Simulation summary

- orthorhombic MnFe2Ga3 intermetallic [Cmmm, orthorhombic]: r2SCAN volume 13 Å³/atom
- tetragonal magnesium zinc telluride (MgZn3Te4) [I-42m, tetragonal]: r2SCAN volume 30 Å³/atom
- dolomite-type SrSn(BO3)2 [R-3, rhombohedral]: r2SCAN volume 12 Å³/atom; vs experiment: volume = 11.82 Å³/atom (diffraction)
- In5Se8 [P-42m]: r2SCAN volume 31 Å³/atom
- orthorhombic silver zinc indium selenide (AgZnInSe3) [C2221, orthorhombic]: r2SCAN+rVV10 volume 26 Å³/atom
- Hg2CdS3 [Imm2]: HSE06 volume 26 Å³/atom
- D023-ZrGa3 [I4/mmm, tetragonal]: r2SCAN volume 17 Å³/atom
- reidite-type HfSiO4: r2SCAN volume 10 Å³/atom; vs experiment: HfSiO4 (I41/amd): volume = 10.73 Å³/atom (diffraction)
- tetragonal Cd2TeSe [P-4m2, tetragonal]: r2SCAN+rVV10 volume 31 Å³/atom
- hexagonal TaWCo6 intermetallic [P-6m2, hexagonal]: r2SCAN volume 12 Å³/atom
- monoclinic tin selenide (Sn5Se7) [C2/m, monoclinic]: r2SCAN+rVV10 volume 27 Å³/atom
- monoclinic BaGaBi2 intermetallic [C2/m, monoclinic]: r2SCAN volume 35 Å³/atom
- tetragonal In2GeTe [I-42d, tetragonal]: r2SCAN+rVV10 volume 32 Å³/atom
- Mg2SnSiN4 [I-42m]: r2SCAN volume 12 Å³/atom
- Hg2Zn2TeSe3 [C2]: r2SCAN+rVV10 volume 27 Å³/atom
- CdI2-type ZrTe2: r2SCAN+rVV10 volume 31 Å³/atom